According to RPBE, cubic zirconium dodecaboride (ZrB12) (space group Fm-3m, cubic) has a polycrystalline shear modulus G of 200 GPa, a Young's modulus (isotropic average) of 464 GPa, a Poisson coefficient ν in the isotropic approximation of 0.157, a C11 of 421 GPa, a C12 of 128 GPa and a C13 of 128 GPa. Measurements on it find a C11 of 443 GPa (low-temperature measurement) and a C12 of 129 GPa (low-temperature measurement).

According to revPBE, cubic nickel(II) oxide (NiO) (space group Fm-3m, cubic) has a Ni spin magnetic moment ms of 1.40 Bohr magnetons. In experiments on NiO (Fm-3m), the ordered moment is 1.8 μB (for Ni, antiferromagnetic).